At the DFT (r2SCAN) level, Sr$_3$CaO$_4$ (strontium calcium oxide) (Pm-3m, no. 221) (+0.5% uniaxial strain parallel to [001]) shows a strain-induced change in total energy of 0.068 meV/atom and a longitudinal stress in uniaxial tension (+) or compression (−) of 0.837 GPa. At the GW (G0W0 from HSE06) level, chalcopyrite AgInTe$_2$ (-0.8% (100) biaxial strain) shows a calculated lowest direct band-gap energy E$_{dir}$ of 1.098 eV. Measurements on unstrained AgInTe2 (I-42d) find a smallest direct gap of 1.12 eV (300 K, absorption). At the optB88-vdW level, AlB2-type TiB2 (P6/mmm) (remark: doubtful) shows an intraband plasma energy for polarisation parallel to the c axis of 3.362 eV. According to DFT (PBEsol), Mg$_3$N$_2$ (magnesium nitride) (P6$_3$/mmc, no. 194) has an elastic tensor component C$_{33}$ of 213.4 GPa, an elastic tensor component C$_{44}$ of 84.47 GPa, a Poisson's ratio (Voigt–Reuss–Hill average) of 0.232, a longitudinal sound velocity v$_l$ (polycrystalline) of 8.897 km/s, a transverse acoustic velocity v$_T$ in polycrystalline form of 5.256 km/s and a θ$_D$ from the mean sound velocity of 745.6 K. At the PET-OMat-S (machine-learned potential) level, SrGaB$_2$O$_6$ (R-3, no. 148) shows a mean atomic volume of 12 Å³ per atom. According to PET-MAD-S 1.6+D3(BJ) (machine-learned potential), ScAl$_4$N$_5$ (scandium aluminum nitride) (I-4m2, no. 119) (remark: without LO-TO splitting) has a highest optical phonon frequency at Γ of 838 1/cm. At the DFT (PBEsol) level, MnNiIrSn (Pmmm) shows a calculated E$_g$ of 0.0 eV. According to HISS, the Pd-Zn-Hg compound Pd$_{10}$ZnHg (C2/m, no. 12) has a mean atomic volume of 15 Å³ per atom. At the MS-B86bl level, Ga2PAs (Pmn21) shows a calculated E$_g$ of 1.2 eV. Measurements on Ga2PAs (alloy, F-43m) find a band gap of 2.0 eV (300 K). According to DFT (PBEsol), CdZn$_2$SeTe$_2$ (I-4m2, no. 119) has a bulk modulus B of 51 GPa. At the SevenNet-0+D3(BJ) (machine-learned potential) level, In3Ga3SSe5 (Cm) (+1% biaxial strain in the (001) plane) shows a strain-induced change in total energy of 0.873 meV/atom and a mean biaxial stress (tension positive) of 0.515 GPa. According to DFT (PBEsol), Fe2CrCSn (P4/mmm) (+1.5% uniaxial strain along [001]) has a lowest zone-centre optic mode frequency (negative when imaginary) of 97.19 1/cm. According to DFT (r2SCAN), AuCu3Li4 (P4/mmm) has a formation energy per atom of -0.1 eV per atom. At the DFT (LDA) level, the Ba-Y-Ag compound BaY$_2$Ag$_3$ (P4/mmm, no. 123) shows a N(E) within ~0.2 eV of E$_F$ of 0.751 states/eV per atom. According to hybrid DFT (HSE06), Ag$_3$GeS$_4$ (I-42m, no. 121) has a N(E) within ~0.2 eV of E$_F$ of 0.695 states/eV per atom, a G$_{VRH}$ of 13.60 GPa, a Young's modulus E in the Hill approximation of 37.82 GPa, an elastic tensor component C$_{11}$ of 66.47 GPa, an elastic tensor component C$_{12}$ of 56.36 GPa and an elastic tensor component C$_{13}$ of 50.09 GPa. At the hybrid DFT (HSE06) level, the Ti-Pd-Sn compound TiPdSn (P6$_3$/mmc, no. 194) shows a N(E) within ~0.2 eV of E$_F$ of 0.660 states/eV per atom. At the PET-MAD-S 1.6 (machine-learned potential) level, CdP$_2$O$_6$ (P-31m, no. 162) shows a G$_{VRH}$ of 95.26 GPa, a Young's modulus E in the Hill approximation of 243.5 GPa, an elastic tensor component C$_{11}$ of 457.0 GPa, an elastic tensor component C$_{12}$ of 150.6 GPa, an elastic tensor component C$_{13}$ of 81.85 GPa and an elastic tensor component C$_{33}$ of 225.5 GPa. According to DFT (r2SCAN), the Zr-Al compound Zr$_2$Al (I4/mcm, no. 140) (+1.5% uniaxial strain parallel to [100]) has a mean atomic volume of 21 Å³ per atom. At the rev-vdW-DF2 level, Li$_2$TiF$_6$ (lithium titanium fluoride) (P-31m, no. 162) (shear strain of +1.12% between the [0001] and [1-100] directions) shows a strain-induced change in total energy of 0.179 meV/atom and a shear stress τ of 0.494 GPa. According to DFT (r2SCAN), LaMn$_2$Si$_2$ (lanthanum manganese silicide) (I4/mmm, no. 139) has a crystallographic density D$_x$ of 5.810 g/cm^3. At the SOGGA11-X level, NaHO (Cmc2$_1$, no. 36) shows a calculated lowest direct band-gap energy E$_{dir}$ of 7.605 eV. At the PBEsol+D3(BJ) level, NaIn$_3$P$_2$Se$_2$ (P-4m2, no. 115) (remark: without LO-TO splitting) shows a highest optical phonon frequency at Γ of 336 1/cm. According to DFT (PBEsol), the Hf-Zr-Zn compound HfZr$_3$Zn$_2$ (P4mm, no. 99) has a lowest zone-centre optic mode frequency (negative when imaginary) of 75.14 1/cm. At the DFT (PBEsol) level, Pb2ScTaO6 (P4/mmm) shows a lowest zone-centre optic mode frequency (negative when imaginary) of -132.5 1/cm, an average electronic part of the relative permittivity of 7.099 and a polarization-averaged long-wavelength refractive index of 2.664. In experiments on Pb2ScTaO6 (perovskite), the refractive index is 2.443 (single crystal, at 700 nm, prism critical angle).